- LaPd2In (P63/mmc, No. 194), pressure: 4 GPa: r2SCAN volume 21.2 Å³/atom; vs experiment: LaPd2In (P63/mmc) at ambient pressure: volume 21.84 Å³/atom (293 K, diffraction)
- VSn2S2Se4 (Cm, No. 8), +2.25% (001) biaxial strain: LDA density of states within about 0.2 eV of the Fermi level 0.601 states/eV per atom, spin polarisation near the Fermi level 51.72 %, largest spin moment on one atom 0.866 μB
- Mn2SeTe (P2/m, No. 10), uniaxially strained by +1.5% along [001]: HSE06 theoretical band gap 1.16 eV; vs experiment: Mn2SeTe (alloy, P63mc): band gap 2.7 eV (film, UV-visible optical transmission)
- Ge3Si (R3m, No. 160), -1.5% (0001) biaxial strain: LDA energy relative to the unstrained cell 6.035 meV/atom, mean in-plane stress, positive in tension -3.125 GPa